Simulation summary

silver aluminum disulfide (AgAlS2) (R-3m) / r2SCAN / cell volume per atom 19.7 Å³/atom [lab value: AgAlS2 (P3m1): volume = 18.14 Å³/atom (diffraction)]